Simulation summary

compound, space group, system, method, remark, result, lab value
TaPtS4, P2/m, -, PBE+D3(BJ), -, ΔHf -0.68 eV per atom, -
Sn2LaKO6, "P4/mmm, no. 123", -, LDA, -, calculated Eg (direct) 2.325 eV, -
LiAgB2C2, P-3m1, -, r²SCAN, -, ΔHf -0.06 eV per atom, -
ScFeGe, P-62m, +1% biaxial strain in the (10-10) plane, GGA-PBEsol, -, DOS within ~0.2 eV of EF 1.035 states/eV per atom; spin polarisation of the electronic states near the Fermi level -48.72 %; largest local magnetic moment (spin contribution) 2.033 μ_B, "ScFeGe (P-62m): ordered moment = 0.53 μB (for Fe, at 4 K, by neutron diffraction, on a single crystal)"
Au2Si, "P6_3/mmc, no. 194", -, LDA, doubtful: it includes the strain energy of another functional's geometry, ΔHf 0.16 eV per atom, -
PbK2GeO4, "C2, no. 5", -, LDA, doubtful, orientationally averaged effective hole mass (harmonic average) 2.328 mₑ, -
NbSeTe, "P3m1, no. 156", -, PBE+D3(BJ), -, ΔHf -0.63 eV per atom, -
Al2Ta3Nb3, "R32, no. 155", -, PET-OMAD-S (machine-learned potential), -, wavenumber of the lowest-lying optical phonon at the Brillouin zone centre (negative if imaginary) 85.07 cm-1, -
KSbO2, "R-3m, no. 166", -, MACE-MPA-0 (machine-learned potential), -, Hill shear modulus 32.35 GPa; Young's modulus (Voigt–Reuss–Hill average) 84.33 GPa; second-order elastic constant C11 138.5 GPa; second-order elastic constant C12 67.87 GPa; second-order elastic constant C13 38.68 GPa; second-order elastic constant C33 96.94 GPa, -
AgPt, "P6_3/mmc, no. 194", -, GGA-PBEsol, -, DOS within ~0.2 eV of EF 0.394 states/eV per atom; average Fermi velocity 8.482 10⁵ m/s; Hill shear modulus 63.82 GPa; Young's modulus (Voigt–Reuss–Hill average) 172.9 GPa; second-order elastic constant C11 344.6 GPa; second-order elastic constant C12 155.0 GPa, -
SnMn3N, "R-3m, no. 166", +1.6% isotropic strain within the (0001) plane, MACE-MPA-0 (machine-learned potential), doubtful, "energy difference ΔE with respect to the unstrained lattice 3.590 meV atom⁻¹; average in-plane normal stress (+ tensile, − compressive) 2.863 GPa", -
GeSi2N4, "P2_1/m, no. 11", -, LDA, -, calculated energy gap 3.80 eV, -